Simulation summary

According to PBEsol, RhRuScZr [F-43m] has a mean atomic volume of 16.5 Å3/atom.
At the optB88-vdW level, tetradymite-type Sb2SeTe2 [R-3m] shows a mean atomic volume of 31.9 Å3/atom. As measured, Sb2SeTe2 (R-3m) has a volume of 30.32 Å³/atom (302 K, diffraction).
At the PBEsol level, RhTa [P4/nmm] shows a mean atomic volume of 15.8 Å3/atom.
According to PET-OMat-S (machine-learned potential), AlAs2Ga2N [I-4m2] (external pressure of 2.5 GPa) has a mean atomic volume of 18.5 Å3/atom.
At the r2SCAN level, L12 Fe3Pt [Pm-3m] shows a mean atomic volume of 13.1 Å3/atom. In experiments on it, the volume is 12.97 Å³/atom (diffraction).
At the PET-OMat-S (machine-learned potential) level, CdLaAuGa [F-43m] shows a mean atomic volume of 23.2 Å3/atom.
At the r²SCAN+rVV10 level, rhombohedral barium titanium oxide ((0001) plane strained biaxially by +1.6%) shows a mean atomic volume of 13.2 Å3/atom. In experiments on unstrained BaTiO3 (R3m), the volume is 12.85 Å³/atom (diffraction).
According to EAM (force field), β1-AlCu3 ((111) plane strained biaxially by -1%) has a mean atomic volume of 13.0 Å3/atom.